DFT results

GGA-PBEsol run on TaSn3Se8 [P2/m], two-dimensional structure, 1 layer (remark: doubtful: it includes the strain energy of another functional's geometry) finished: energy of formation = -0.36 eV/atom
vdW-DF-cx run on Ti2SeS [P-6m2], (11-20) surface, 6.6 Å film finished: calculated band gap = 0.00 eV
GGA-PBE run on beta-TaNO, (001) surface plane, 5.2 Å film finished: electron affinity = 4.59 eV
MACE-MPA-0+D3(BJ) (machine-learned potential) run on W2MoS5Se [Cm] finished: lowest optical phonon at the zone centre (negative if imaginary) = 92.01 cm⁻¹
GGA-PBE run on zincblende aluminum arsenide [F-43m], (110) surface plane, 4.1 Å film finished: electron affinity = 3.70 eV; vs experimental value: AlAs (F-43m): electron affinity 3.5 eV (300 K)
r²SCAN run on ordered W0.75Mo0.25Si2 [Cmmm], (010) surface plane, 3.9 Å film finished: density of states within about 0.2 eV of the Fermi level = 1.029 states/eV per atom
GGA-PBE run on NbCoSn [I-4m2], substitutional platinum on the cobalt site (Pt_Co), under -1.5% of biaxial strain in the (001) plane, 1 in 8 (remark: doubtful) finished: net spin moment of the cell = 0.313 μB, largest spin moment on one atom = 0.045 μB
DFT-LDA run on ordered Ge0.4Sn0.6 [C2/m], substitutional arsenic on the germanium site (As_Ge) (site 1 of 2), 1 in 12 finished: substitution energy = 0.24 eV
r²SCAN run on alpha-quartz germanium dioxide finished: volume = 13.6 Å³/atom; vs experimental value: volume 13.53 Å³/atom (diffraction)
AM05 run on α-germanium finished: volume = 23.6 Å³/atom; vs experimental value: volume 22.63 Å³/atom (298 K, diffraction)
HSE06@PBE run on BiSbSeTe2 [R3m], two-dimensional structure, 1 layer finished: calculated smallest direct gap = 1.440 eV
SevenNet-l3i5 (machine-learned potential) run on AlBP2 [C2/m], substitutional germanium on the phosphorus site (Ge_P) (next to 1 Al, 2 B and 1 P), 1 in 24 (remark: doubtful: it includes the strain energy of another functional's geometry) finished: substitution energy = 0.81 eV